crystal, space group, case, functional, remark, me* [m_0], experiment
AlB2N3, I-4m2, +1% biaxial strain in the (100) plane, LDA, -, 0.43, -
CaBe₂P₂, "P3̄m1, #164", -, r2SCAN, -, 0.42, -
rock-salt CaSe, "Fm3̄m, #225", at 1.5 GPa, PBEsol, -, 0.36, -
MgAl₂O₄ spinel, -, "biaxial ε∥ = -4.5%, (001) plane", TPSS, -, 0.38, -
calcite CaCO₃, "R3̄c, #167", -, PBE+D3(BJ), doubtful, 1.93, -
antifluorite K₂Te, -, "biaxial ε∥ = -1%, (001) plane", PBE, -, 0.29, -
NbFeAs, "F4̄3m, #216", -, revTPSS, -, 0.30, -
2H-ZnS, -, -, PBEsol, -, 0.17, electron mass = 0.28 m_e (experimental value quoted from Madelung's 1992 compilation)
CaF2, Fm-3m, +2% biaxial strain in the (111) plane, LDA, -, 0.55, -
ScGaAlN₃, "P3m1, #156", -, r2SCAN, -, 0.51, -
BAlP₂, "P3m1, #156", -, mBJ, -, 0.32, -
rock-salt LiCl, -, at 4 GPa, r2SCAN, -, 0.42, -
fluorite-type BaCl₂, -, -, PBEsol, doubtful, 0.89, -
LaYO3, P3m1, at 6 GPa, LDA, -, 0.99, -
β-cristobalite SiO2, I-42d, +1% uniaxial strain along [001], WC, -, 0.56, "SiO2 (amorphous): electron mass = 0.5 m_e (film, tunnelling effective mass, thermally grown thin oxide, Fowler-Nordheim tunnelling)"
BaMg₂Sb₂, "P3̄m1, #164", at 3 GPa, PBEsol, -, 0.31, -
NaLi₃O₂, "Pn3̄m, #224", -, PBEsol, -, 0.54, -
rock-salt MgSe, -, +3% uniaxial strain parallel to [110], RPBE+D3+SOC, -, 0.30, -
InAl₃P₂As₂, "P4̄m2, #115", -, PBE, -, 0.36, -
B₂AsSb, "R3m, #160", -1.5% uniaxial strain parallel to [0001], LDA, -, 0.30, -
ZnSiN2, P3m1, at 4.5 GPa, SCAN, -, 0.27, -
GaB₂N₂P, "I4̄m2, #119", "biaxial ε∥ = +2.4%, (001) plane", LDA, -, 0.41, -
Cu₂InScO₄, "R3̄m, #166", -, PBEsol, -, 0.49, -
rock-salt NaF, -, at 1.5 GPa, mBJ, -, 0.69, -